Computed values

HfAg2Zn in Fm-3m by r2SCAN -> average volume per atom 17.3 Å3/atom
Ga2AlB3N2P4 in Cm, +1.5% biaxial strain in the (001) plane by HSE06 -> average volume per atom 13.4 Å3/atom
fcc Au, -0.75% strain applied along the [111] axis by EAM (force field) -> average volume per atom 16.9 Å3/atom; vs measured: unstrained Au (Fm-3m): volume 16.96 Å³/atom (diffraction)
ordered Ba0.25Ca0.75Se in P4/mmm, at 2 GPa by r2SCAN+SOC -> average volume per atom 28.1 Å3/atom
YScO2S in P4mm by PBEsol -> average volume per atom 16.6 Å3/atom
Hf2GaZn3 in R-3m by PET-OMAD-S (machine-learned potential) -> average volume per atom 15.9 Å3/atom
In3AlSbN3 in Pmm2 by PBEsol -> average volume per atom 17.8 Å3/atom
KCsAl2Si2 in P4mm by PBEsol -> average volume per atom 27.1 Å3/atom
Cs2RbMg3H9 in R-3m by r2SCAN -> average volume per atom 16.1 Å3/atom
Au3CuAg2 in C2/m, +3% strain applied along the [010] axis by EAM (force field) -> average volume per atom 16.1 Å3/atom
BaAg2Sn3 in P6/mmm by MACE-MPA-0 (machine-learned potential) -> average volume per atom 27.8 Å3/atom
NbCoPd in Imm2 by PBEsol -> average volume per atom 14.1 Å3/atom
Rb4PbP2 in R-3m by HSE06 -> average volume per atom 44.8 Å3/atom
La2PtAuZn4 in Amm2 by BLYP -> average volume per atom 22.2 Å3/atom
HgGeSe in P3m1 by PBEsol -> average volume per atom 23.6 Å3/atom
InAlPSb in R3m by MACE-MPA-0 (machine-learned potential) -> average volume per atom 27.8 Å3/atom
AlGaPSb in Cc by r2SCAN -> average volume per atom 24.4 Å3/atom
YZn2Ge in P4/mmm, biaxially strained by +2.4% in the (001) plane by PET-OMAD-S (machine-learned potential) -> average volume per atom 18.7 Å3/atom
TiWB in Cmcm by r2SCAN+SOC -> average volume per atom 12.3 Å3/atom
RbAgAlF6 in C2 by r2SCAN -> average volume per atom 17.0 Å3/atom
CaAgO2 in C2/m by LDA -> average volume per atom 12.6 Å3/atom
Cd5SSe3Te in R3m by PET-OMAD-S (machine-learned potential) -> average volume per atom 28.6 Å3/atom
MgZn2Se3 in I-4m2, biaxially strained by -2% in the (001) plane by r2SCAN -> average volume per atom 23.4 Å3/atom
CdI2-type TiTe2 by vdW-DF2 -> average volume per atom 31.4 Å3/atom; vs measured: volume 26.76 Å³/atom (diffraction)
CsKCd2As2 in C2/m by PBEsol -> average volume per atom 31.6 Å3/atom
LaAuZn3 in I4mm by HSE06 (remark: doubtful: it relaxed to a cell whose proportions differ from the given one's by over 8%) -> average volume per atom 20.6 Å3/atom
Li2Tl2SSe3 in C2 by HSE06 -> average volume per atom 26.3 Å3/atom
BeCuAuSiSe4 in I-4 by r2SCANh -> average volume per atom 20.9 Å3/atom
Ba2SrCu3O6 in C2/m, +1.6% biaxial strain in the (100) plane by PBEsol -> average volume per atom 14.4 Å3/atom
MgLaPd2Al in I-4m2 by PBEsol -> average volume per atom 20.1 Å3/atom
Zr2TiPt in P4/mmm by EAM (force field) -> average volume per atom 19.9 Å3/atom
InAl2PAs2 in P3m1 by r2SCAN -> average volume per atom 23.8 Å3/atom